{"compound": "hafnium germanide (HfGe2)", "space_group": "I4_1/amd, no. 141", "method": "DFT-r2SCAN", "formation energy [eV/atom]": -0.48}
{"compound": "Y2Os2O7 pyrochlore", "method": "DFT-r2SCAN", "formation energy [eV/atom]": -2.36}
{"compound": "Zr4PdCuGe4P2S2", "space_group": "P-4m2, no. 115", "method": "DFT-r2SCAN", "formation energy [eV/atom]": -0.94}
{"compound": "MoCd7As15Se", "space_group": "P1, no. 1", "method": "r²SCAN+rVV10", "formation energy [eV/atom]": -0.01}
{"compound": "bismuth copper chloride (BiCuCl4)", "space_group": "P2_1/c, no. 14", "method": "DFT-r2SCAN", "formation energy [eV/atom]": -0.94}
{"compound": "hafnium titanium oxide (HfTiO4)", "space_group": "P2/c, no. 13", "method": "HSEsol", "formation energy [eV/atom]": -3.50, "experimental value": "HfTiO4 (orthorhombic alpha-PbO2 type, disordered, Pbcn): formation enthalpy -2034 kJ/mol (powder, 298 K, oxide-melt solution calorimetry with tabulated oxide enthalpies)"}
{"compound": "GaVSi7O18", "space_group": "P1, no. 1", "method": "r²SCAN+rVV10", "formation energy [eV/atom]": -2.88}
{"compound": "MnPd7", "space_group": "Fm-3m", "method": "DFT-r2SCAN", "formation energy [eV/atom]": -0.20}
{"compound": "magnesium scandium nitride (Mg3Sc7N9)", "space_group": "Amm2, no. 38", "method": "DFT-r2SCAN", "formation energy [eV/atom]": -1.73}
{"compound": "Ti3Ga2N2", "space_group": "P63/mmc", "method": "DFT-r2SCAN", "formation energy [eV/atom]": -1.25}
{"compound": "monoclinic CuO", "space_group": "C2/c, no. 15", "method": "r²SCAN+U", "formation energy [eV/atom]": -0.80, "experimental value": "formation enthalpy -156 kJ/mol (298 K, NIST-JANAF thermochemical tables)"}
{"compound": "sodium rhodium nitride (Na2RhN)", "space_group": "Immm, no. 71", "method": "DFT-r2SCAN", "formation energy [eV/atom]": -0.15}